crystal & space group & system & theory & remark & maximum local spin moment [μB] & experiment \\
\hline
Sr3Co4Ga4 & I-43m & - & DFT-PBE & - & 0.440 & - \\
Mn9Co3O16 & P-4m2 & - & DFT-r2SCAN & - & 4.400 & - \\
MnSnS2 & C2/m & - & DFT-PBE & - & 4.223 & - \\
MnNi & Amm2 & uniaxial strain ∥ [010]: +3% & DFT-r2SCAN & - & 3.307 & - \\
NbV & Pm-3m & keeping the NbW lattice & rSCAN & doubtful & 1.220 & - \\
BaEu4Cl10 & I4/mmm & - & PBE+U & - & 6.740 & - \\
Ho2O2Se & P-3m1 & - & DFT-PBE & - & 3.813 & ordered moment = 9.3 μB (for Ho, 1.5 K) \\
GdAg2Si2 & I4/mmm & - & DFT-PBEsol & - & 6.776 & - \\
BaVP2O8 & C2/c & - & PBE+U & - & 1.030 & - \\
TiVO4 & Pc & - & LDA+U & - & 1.010 & - \\
double perovskite Ba2NiMoO6 & - & - & LAK & - & 1.711 & ordered moment = 2.04 μB (for Ni, by neutron diffraction, on a powder) \\
Cu2GaVSe4 & I-4 & - & DFT-PBEsol & - & 1.844 & - \\
CaMgMn2Bi4 & Pmm2 & - & LDA (VWN) & - & 3.433 & - \\
Mg3NiO4 & Pm-3m & - & LDA+U & not the ground state; doubtful & 1.777 & - \\
MnZn4 & Im-3m & - & DFT-PBEsol & not the ground state & 2.776 & - \\
Mg14CuCoO16 & P4/mmm & - & DFT-PBE & - & 2.228 & - \\